Calculations on ε-tricobalt nitride (biaxially strained by -1% in the (11-20) plane) with DFT (r2SCAN) (remark: doubtful) yield a V/N of 9 Å3/atom. With DFT (r2SCAN), we obtain for Cu2ZnO4 in I41/a, No. 88 (biaxially strained by -1.2% in the (001) plane) a V/N of 10 Å3/atom. With DFT (LDA), we obtain for Sc4GeTe3 in Pm-3m, No. 221 (biaxially strained by +2% in the (001) plane) a V/N of 23 Å3/atom. Calculations on PtAl5 in P-3m1, No. 164 with MS0 yield a V/N of 16 Å3/atom. With SOGGA, we obtain for CrIrCoSn in F-43m, No. 216 a V/N of 14 Å3/atom. Calculations on PbMgSn2Se4 in Cmmm, No. 65 with TM yield a V/N of 25 Å3/atom. With DFT-PBEsol, we obtain for Cs2NaAlI6 in P-3m1, No. 164 a V/N of 42 Å3/atom. Calculations on TaAu2Cu in P4/mmm, No. 123 with DFT-PBEsol yield a V/N of 16 Å3/atom. Calculations on PtAu2Ag4 in Cmmm, No. 65 with EAM (force field) yield a V/N of 17 Å3/atom. With DFT-PBEsol, we obtain for Sr3NbFe2Se9 in P-3m1 a V/N of 23 Å3/atom. With PET-OMAD-S+D3(BJ) (machine-learned potential), we obtain for C4H6O2Se2 in P-1, No. 2 a V/N of 11 Å3/atom. Calculations on Zn6SSe2Te3 in Pmm2 with DFT-PBEsol yield a V/N of 24 Å3/atom. With DFT-PBEsol, we obtain for Mg4Sn4Te3SSe4 in P1 a V/N of 25 Å3/atom. Calculations on Pd2Pt6Si in Immm, No. 71 (-1.5% strain applied along the [010] axis) with DFT-PBEsol yield a V/N of 15 Å3/atom. Calculations on MnAl6 in Cmcm, No. 63 (-0.8% strain applied along the [010] axis) with DFT (r2SCAN) yield a V/N of 15 Å3/atom. Calculations on Ni2BC in Cc, No. 9 with DFT (r2SCAN) yield a V/N of 8 Å3/atom. Calculations on Hf3IrAu2Al3 in P-62m, No. 189 (external pressure of 12 GPa) with SCAN+rVV10 yield a V/N of 16 Å3/atom. Calculations on Na6GeSO8 in I41/amd, No. 141 with DFT-PBEsol yield a V/N of 15 Å3/atom. With PET-MAD-S 1.6 (machine-learned potential), we obtain for Ag2CdSiSTe3 in Cm a V/N of 29 Å3/atom. Calculations on ordered Cd0.2Mg0.8O in I4/mmm, No. 139 with DFT (r2SCAN) yield a V/N of 10 Å3/atom. Calculations on Nb2V2C3 in C2/m, No. 12 with MACE-MPA-0 (machine-learned potential) yield a V/N of 11 Å3/atom. With DFT-PBEsol, we obtain for CaZr4N5 in I4/m, No. 87 a V/N of 12 Å3/atom. With DFT (LDA), we obtain for Sr4CoAg3 in R-3m, No. 166 (remark: not the ground state) a V/N of 24 Å3/atom. With hybrid DFT (HSE06), we obtain for In4AlN3Sb2 in Imm2, No. 44 a V/N of 21 Å3/atom. With MACE-MPA-0 (machine-learned potential), we obtain for Ni7GaAs2 in I4/mmm a V/N of 13 Å3/atom. With PET-OMat-S (machine-learned potential), we obtain for Fe4Ni5Pt in Amm2, No. 38 a V/N of 12 Å3/atom. Calculations on Fe4CoNi2 in Fmm2, No. 42 with DFT-PBEsol yield a V/N of 11 Å3/atom. Calculations on CrPt6Pb in P4/mmm, No. 123 with DFT-PBEsol yield a V/N of 16 Å3/atom. With DFT-PBEsol, we obtain for LiAcFeH6 in P3m1, No. 156 (-1.5% strain applied along the [0001] axis) a V/N of 10 Å3/atom. Calculations on GaBiSe2Te in P3m1 (-0.8% biaxial strain in the (0001) plane) with rev-vdW-DF2 yield a V/N of 27 Å3/atom. With DFT-PBEsol, we obtain for Co2Ni12CuAg in Cmmm, No. 65 a V/N of 11 Å3/atom. Experimentally, unstrained Mo2S3 (P21/m) has a volume of 16.48 Å³/atom (diffraction). With PET-MAD-S 1.6 (machine-learned potential), we obtain for molybdenum sesquisulfide (Mo2S3) in P21/m, No. 11 (biaxially strained by +0.75% in the (001) plane) a V/N of 17 Å3/atom.